Computed values

## RuP<sub>4</sub> (ruthenium tetraphosphide) in C222<sub>1</sub>
PBEsol results
mean atomic volume: 15.2 Å3/atom
measured: RuP4 (P-1): volume 15.44 Å³/atom (diffraction)

## bcc Sn in Im-3m, at 1.5 GPa
PBEsol results
mean atomic volume: 25.2 Å3/atom
measured: Sn (I41/amd) at ambient pressure: volume 27.06 Å³/atom (298 K, diffraction)

## Hg<sub>2</sub>Cd<sub>3</sub>Se<sub>3</sub>Te<sub>2</sub> in Cm
HSE06 results
mean atomic volume: 31.6 Å3/atom

## Cs<sub>2</sub>UO<sub>4</sub> (cesium uranate) in Cmmm
SG4 results
mean atomic volume: 26.3 Å3/atom

## W<sub>2</sub>Pd<sub>2</sub>AgAu in Imma
r2SCAN results
mean atomic volume: 16.0 Å3/atom

## RbRuSe2 in #15, at 1.5 GPa
r2SCAN results
mean atomic volume: 27.1 Å3/atom

## MgPd<sub>4</sub>Ag<sub>4</sub> in I4/mmm, (110) in-plane biaxial strain of -3%
MACE-MPA-0 (machine-learned potential) results
mean atomic volume: 16.2 Å3/atom

## MgAl<sub>2</sub>P<sub>2</sub> in P6<sub>3</sub>/mmc
LDA results
mean atomic volume: 19.0 Å3/atom